{"formula": "PdNiZrSi2", "sg": "I-4m2, #119", "xc": "r²SCAN", "elastic constant C33 [GPa]": 292.2, "elastic constant C44 [GPa]": 84.42, "Poisson's ratio (Hill average)": 0.316, "longitudinal speed of sound in a polycrystal [km/s]": 6.256, "transverse speed of sound in a polycrystal [km/s]": 3.245, "elastic Debye temperature [K]": 441.4}
{"formula": "BaTeP2O8", "sg": "C2/m, #12", "xc": "r²SCAN", "energy of formation [eV/atom]": -2.35}
{"formula": "γ-indium(II) selenide", "sg": "R3m, #160", "case": "under biaxial strain of +2.4% in the (10-10) plane", "xc": "GW (G0W0@r2SCAN)", "computed smallest direct gap [eV]": 1.452, "measured": "unstrained InSe (rhombohedral, R3m): smallest direct gap 1.35 eV"}
{"formula": "AgAuLa", "sg": "I4mm, #107", "case": "using the HfAuAg cell parameters", "xc": "PBEsol", "computed band gap [eV]": 0.00}
{"formula": "AlCr6P", "sg": "Pm-3, #200", "xc": "vdW-DF-cx", "computed band gap [eV]": 0.00}
{"formula": "V2NbTaPbO11", "sg": "R3m, #160", "xc": "TASK", "computed smallest direct gap [eV]": 3.314}
{"formula": "zinc aluminum selenide", "sg": "R-3m, #166", "case": "under biaxial strain of +3% in the (0001) plane", "xc": "HSE06+D3", "lattice constant a [Å]": 3.956, "lattice constant c [Å]": 38.16, "density [g/cm³]": 4.193, "mean distance to the nearest neighbour [Å]": 2.403, "shortest distance from Al to its first shell of neighbours [Å]": 2.297, "longest distance from Al to its first shell of neighbours [Å]": 2.497, "measured": "unstrained ZnAl2Se4 (I-4): density 4.37 g/cm³ (direct experimental density, not x-ray)"}
{"formula": "Ag3PdLa4", "sg": "Pmm2, #25", "case": "under biaxial strain of +0.75% in the (001) plane", "xc": "TASK", "density of states within about 0.2 eV of the Fermi level [states/eV per atom]": 0.745}
{"formula": "Bi2SnCaO8", "sg": "Immm, #71", "xc": "MACE-MPA-0+D3(BJ) (machine-learned potential)", "bulk modulus [GPa]": 112}
{"formula": "Cu2BaSi", "sg": "Pmmn, #59", "case": "using the BaNi2Si cell parameters", "xc": "PBEsol", "density of states within about 0.2 eV of the Fermi level [states/eV per atom]": 0.465}
{"formula": "CuPt12Re3", "sg": "P4/mmm, #123", "xc": "PBEsol", "lowest optical phonon at the zone centre (negative if imaginary) [cm⁻¹]": 47.46}
{"formula": "IrRu", "sg": "P-3m1, #164", "xc": "PBEsol", "volume [Å³/atom]": 13.7}
{"formula": "AuK4RbAs2", "sg": "R-3m, #166", "xc": "HLE16", "remark": "doubtful", "hole mass (harmonic mean over directions) [m_e]": 1.443}
{"formula": "MgGa2Te4", "sg": "I422", "case": "at 4 GPa", "xc": "r²SCAN", "density of states within about 0.2 eV of the Fermi level [states/eV per atom]": 0.061}
{"formula": "MnFe2Al3", "sg": "P4/mmm", "xc": "r²SCAN", "remark": "doubtful: it relaxed to a cell whose proportions differ from the given one's by over 8%", "density of states within about 0.2 eV of the Fermi level [states/eV per atom]": 0.702, "spin polarisation near the Fermi level [%]": -56.64, "elastic constant C11 [GPa]": 25.03, "elastic constant C12 [GPa]": 222.2, "elastic constant C13 [GPa]": 70.50, "elastic constant C33 [GPa]": 170.1}
{"formula": "alpha-krypton(II) fluoride", "xc": "HSE06+D3", "remark": "doubtful", "hole mass (harmonic mean over directions) [m_e]": 4.168}
{"formula": "AlV2", "sg": "I4/mcm, #140", "xc": "PBEsol", "volume [Å³/atom]": 14.1}
{"formula": "Al4Fe2Mn", "sg": "R-3m, #166", "xc": "HSE06", "remark": "doubtful: it includes the strain energy of another functional's geometry", "energy of formation [eV/atom]": -0.10}
{"formula": "Co5FeGe2", "sg": "I4/mmm, #139", "xc": "MS-PBEl", "net moment [μB/atom]": 1.27}
{"formula": "C4H4N2O3", "sg": "P-1, #2", "case": "external pressure of 1.5 GPa", "xc": "rVV10", "volume [Å³/atom]": 8.4, "measured": "C4H4N2O3 (P-1) at ambient pressure: volume 9.08 Å³/atom (150 K, diffraction)"}
{"formula": "C7H6N2", "sg": "P21", "case": "at 2 GPa", "xc": "rVV10", "volume [Å³/atom]": 8.4, "measured": "C7H6N2 (P21) at ambient pressure: volume 9.55 Å³/atom (110 K, diffraction)"}
{"formula": "Zr2Ag2Mg3Sn", "sg": "Fmmm", "xc": "PBEsol", "energy of formation [eV/atom]": -0.18}
{"formula": "ZnSn4Te5", "sg": "I4, #79", "xc": "PBEsol", "density [g/cm³]": 6.678, "mean distance to the nearest neighbour [Å]": 2.922, "lattice constant a [Å]": 9.688, "lattice constant c [Å]": 6.243, "mean distance from the Zn site to its 6 nearest neighbours [Å]": 2.971}
{"formula": "Na2CsAsO4", "sg": "I-42m, #121", "xc": "r²SCAN", "remark": "doubtful", "hole mass (harmonic mean over directions) [m_e]": 1.971}
{"formula": "C2H12Ga2N2", "sg": "P21/c, #14", "case": "external pressure of 8 GPa", "xc": "rVV10", "hole mass (harmonic mean over directions) [m_e]": 1.415}
{"formula": "MgCaSrPAs", "sg": "Cmc21, #36", "case": "under biaxial strain of +1.2% in the (100) plane", "xc": "HSE06", "computed band gap [eV]": 1.96}
{"formula": "Al5GaInN7", "sg": "R3m, #160", "xc": "HSE06", "elastic constant C33 [GPa]": 438.1, "elastic constant C44 [GPa]": 90.17, "Poisson's ratio (Hill average)": 0.265, "Vickers hardness (empirical estimate) [GPa]": 16.54, "longitudinal speed of sound in a polycrystal [km/s]": 8.807, "transverse speed of sound in a polycrystal [km/s]": 4.979}
{"formula": "Ga3PdRh2La2", "sg": "Amm2, #38", "xc": "PET-MAD-S 1.6 (machine-learned potential)", "volume [Å³/atom]": 20.5}
{"formula": "C52H46O4", "sg": "P-1", "case": "at 3 GPa", "xc": "PET-MAD-S 1.6+D3(BJ) (machine-learned potential)", "lowest optical phonon at the zone centre (negative if imaginary) [cm⁻¹]": 36.33}
{"formula": "PdPtOCl2", "sg": "C2/c", "xc": "PBEsol", "computed smallest direct gap [eV]": 0.849}
{"formula": "ordered Cd0.5Hg0.5O", "sg": "I-42d, #122", "xc": "SevenNet-0 (machine-learned potential)", "volume [Å³/atom]": 17.7, "measured": "Cd0.5Hg0.5O (C2/m): volume 15.04 Å³/atom (diffraction)"}
{"formula": "WVTa4", "sg": "C2/m, #12", "case": "applied [010]–[001] shear of +1.5%", "xc": "r²SCAN", "density of states within about 0.2 eV of the Fermi level [states/eV per atom]": 1.187, "energy relative to the unstrained cell [meV/atom]": 0.990, "shear stress [GPa]": 1.051}